- Ir2CdGa in P4/mmm: optB86b-vdW cell volume per atom 15.3 Å3/atom
- orthorhombic NbP2Ta in No. 25, ε_biax = +1.5% in the (010) plane, all other strains zero: PBEsol minimum optical phonon frequency ω_min at the Γ point (imaginary modes negative) 81.60 cm-1
- trigonal HfS3Se3V2 in No. 156: HSE06+D3(BJ) largest atomic spin magnetic moment 1.249 Bohr magnetons
- rhombohedral FeNiO3 in No. 148: r2SCAN minimum optical phonon frequency ω_min at the Γ point (imaginary modes negative) -539.1 cm-1
- tetragonal CdLiPSe4 in No. 82: PET-OMat-S (machine-learned potential) compression modulus 20 GPa
- orthorhombic FeNbV in No. 74, +2.4% equibiaxial strain in (010): MS0 net magnetic moment μ 0.23 μ_B/atom
- cubic Ba3InO in No. 221: HSE06 N(E) within ~0.4 eV of E_F 0.699 states/eV per atom
- tetragonal CdI4Li2 in No. 121: PBEsol ε_s 5.7
- rhombohedral HfMoO6V2 in No. 146: HSE06 (remark: doubtful: it includes the strain energy of another functional's geometry) formation energy from the elements -2.74 eV atom⁻¹
- orthorhombic AgC2N3 in No. 62, ε_biax = +2% in the (001) plane, all other strains zero: PBEsol minimum optical phonon frequency ω_min at the Γ point (imaginary modes negative) -32.78 cm-1, mean high-frequency relative permittivity 3.541, mean long-wavelength refractive index 1.882
- tetragonal Cl4Cs2I2Te in No. 139, pressurized to 1.5 GPa: r2SCAN cell volume per atom 34.4 Å3/atom
- tetragonal Ba2N2Ru in No. 139: r2SCAN cell volume per atom 22.7 Å3/atom
- orthorhombic AlIn3N3Sb in No. 25: r2SCAN density 6.177 g/cm³, average nearest-neighbour interatomic distance 2.140 Å, a-axis length 3.669 Å, cell parameter along the b axis 7.264 Å, length of lattice vector c 5.398 Å, average N-site bond length (4 nearest neighbors) 2.178 Å
- Sn2Ge3SiN8 in R3m, +1.5% uniaxial strain along [0001]: r2SCAN strain-induced change in total energy 3.045 meV per atom, uniaxial tensile stress (negative in compression) 5.881 GPa
- orthorhombic Al3Pd4 in No. 71: HSE06 formation energy from the elements -0.89 eV atom⁻¹
- monoclinic Hf3O8Sn in No. 3: PBEsol cell volume per atom 12.0 Å3/atom
- Mg2Cd2HgTe5 in R3m, at 1.5 GPa: HSE06 (remark: without LO-TO splitting) highest phonon wavenumber at q = 0 (without LO–TO splitting) 284 cm-1
- beta-GaS in P63/mmc: rVV10 cell volume per atom 22.3 Å3/atom [expt.: volume 21.57 Å³/atom (diffraction)]
- LuGaAl2O6 in R3m: r²SCAN+D3(BJ)-ATM (remark: doubtful: it includes the strain energy of another functional's geometry) formation energy from the elements -3.00 eV atom⁻¹
- tetragonal Cs2MgPbS4 in No. 121: PBEsol cell volume per atom 29.4 Å3/atom
- monoclinic Au3C6KNa2 in No. 12: WC (remark: doubtful: it includes the strain energy of another functional's geometry) alloy formation enthalpy from the P4/mmm parent compounds NaAuC2 and KAuC2 14.97 meV per atom
- orthorhombic AlAsGaN in No. 17, -2% equibiaxial strain in (010): r2SCAN (remark: doubtful) e-ph coupling constant 0.288, mean free path of electrons at 300 K 10.63 nm
- orthorhombic BaGa2SSeTe2 in No. 40: r²SCAN+D3(BJ)-ATM mean high-frequency relative permittivity 6.037, mean long-wavelength refractive index 2.457
- tetragonal BCs2KP2 in No. 139: PET-OMat-S (machine-learned potential) minimum optical phonon frequency ω_min at the Γ point (imaginary modes negative) -60.41 cm-1
- W2Ti2GeSi7 in P4mm: PET-MAD-S 1.6 (machine-learned potential) formation energy from the elements -0.29 eV atom⁻¹
- orthorhombic GeSiTi2 in No. 38: PBEsol+SOC N(E) within ~0.2 eV of E_F 0.394 states/eV per atom, ⟨v_F⟩ 2.834 10⁵ m/s
- monoclinic AgCsF5 in No. 12: MS1 calculated E_gap 0.00 eV
- rhombohedral Cl6Cu2Ti in No. 146: rVV10 compression modulus 21 GPa
- monoclinic BiSeTe in No. 12: rSCAN calculated smallest direct gap 0.404 eV
- tetragonal Ag2In4Y in No. 123, in the unit cell of ScAg2In4: HISS N(E) within ~0.2 eV of E_F 0.322 states/eV per atom
- tetragonal AuMgZn2 in No. 139: LDA cell volume per atom 14.9 Å3/atom
- orthorhombic CdHgS2 in No. 26: PBEsol cell volume per atom 25.0 Å3/atom